{"compound": "V4InZnC2", "space_group": "P-6m2", "method": "PBEsol", "remark": "without LO-TO splitting", "highest zone-center phonon frequency [cm⁻¹]": 723}
{"compound": "rhodium(III) bromide (RhBr3)", "space_group": "C2/m", "system": "external pressure of 4 GPa", "method": "r2SCAN+D3(BJ)", "remark": "without LO-TO splitting", "highest zone-center phonon frequency [cm⁻¹]": 266}
{"compound": "Ca2Cu4SeO3", "space_group": "Cm", "method": "r2SCAN", "remark": "without LO-TO splitting", "highest zone-center phonon frequency [cm⁻¹]": 438}
{"compound": "cadmium selenide (CdSe)", "space_group": "R3m", "system": "-2% [1-100] uniaxial strain", "method": "PBEsol", "remark": "without LO-TO splitting", "highest zone-center phonon frequency [cm⁻¹]": 198}
{"compound": "yttrium scandate (YScO3)", "space_group": "Imma", "method": "r2SCAN", "remark": "without LO-TO splitting", "highest zone-center phonon frequency [cm⁻¹]": 704}
{"compound": "BaCaZnCd", "space_group": "F-43m", "method": "PBEsol", "remark": "without LO-TO splitting", "highest zone-center phonon frequency [cm⁻¹]": 136}
{"compound": "YMoSi", "space_group": "P4/nmm", "method": "SevenNet-l3i5 (machine-learned potential)", "remark": "without LO-TO splitting", "highest zone-center phonon frequency [cm⁻¹]": 306}
{"compound": "Cd4SSeTe2", "space_group": "R3m", "system": "biaxial ε_∥ = -1%, (0001) plane", "method": "r2SCAN", "remark": "without LO-TO splitting", "highest zone-center phonon frequency [cm⁻¹]": 269}
{"compound": "LaYCdZn", "space_group": "P4mm", "method": "PBEsol", "remark": "without LO-TO splitting", "highest zone-center phonon frequency [cm⁻¹]": 140}
{"compound": "ScTlGeCl6", "space_group": "P312", "method": "PET-MAD-S 1.6 (machine-learned potential)", "remark": "without LO-TO splitting", "highest zone-center phonon frequency [cm⁻¹]": 292}
{"compound": "CaMg2PAs", "space_group": "P3m1", "method": "PBEsol", "remark": "without LO-TO splitting", "highest zone-center phonon frequency [cm⁻¹]": 309}
{"compound": "Pt7Pd", "space_group": "Fm-3m", "method": "PBEsol", "remark": "without LO-TO splitting", "highest zone-center phonon frequency [cm⁻¹]": 216}
{"compound": "YZrBi", "space_group": "I4/mmm", "method": "r2SCAN", "remark": "without LO-TO splitting", "highest zone-center phonon frequency [cm⁻¹]": 206}
{"compound": "CdS", "space_group": "R3m", "system": "+0.75% biaxial strain in the (0001) plane", "method": "HSE06", "remark": "without LO-TO splitting", "highest zone-center phonon frequency [cm⁻¹]": 293, "experimental value": "CdS (F-43m): highest zone-centre phonon 246 cm⁻¹ (film, 4.1 nm, 100 K, in situ resonant Raman)"}
{"compound": "tetragonal perovskite barium metaplumbate", "system": "ε_biax = +2% in the (100) plane, all other strains zero", "method": "r2SCAN", "remark": "without LO-TO splitting", "highest zone-center phonon frequency [cm⁻¹]": 571}
{"compound": "BaSrPt2As2", "space_group": "P-3m1", "method": "MACE-MPA-0 (machine-learned potential)", "remark": "without LO-TO splitting", "highest zone-center phonon frequency [cm⁻¹]": 162}